Calculated properties

Task: estimate the HSE06@PBE result for CdBiO2Cl [P21/m] (+1% uniaxial strain along [001]).
Answer: calculated direct band gap 4.151 eV

Q: What does GGA-PBE give for Ga2Al3P2As3 [Cm]?
A: The calculated direct band gap is 1.524 eV.

Q: What does GGA-PBEsol give for ZnCu₂O₄ [I4₁/amd, tetragonal]?
A: The calculated direct band gap is 0.440 eV.

Task: estimate the HSE06@PBE result for Pb₂AsTaO₆ [Amm2, orthorhombic].
Answer: calculated direct band gap 2.341 eV

Task: estimate the PBEsol0 result for epsilon-CoSi (-2% biaxial strain in the (001) plane).
Answer: calculated direct band gap 0.857 eV

Q: What does r2SCANh give for benitoite-type TiBaSi₃O₉ (-0.5% biaxial strain in the (10-10) plane)?
A: The calculated direct band gap is 4.716 eV.

Task: estimate the HSE06 hybrid DFT result for Sc3Al2InN6 [C2/m] (on the lattice of Sc3Al2GaN6).
Answer: calculated direct band gap 1.885 eV

Q: What does GGA-PBE give for hexagonal LiI?
A: The calculated direct band gap is 4.371 eV.
When LiI (P63mc) is measured, the optical gap is 6.12 eV (film, exciton spectrum).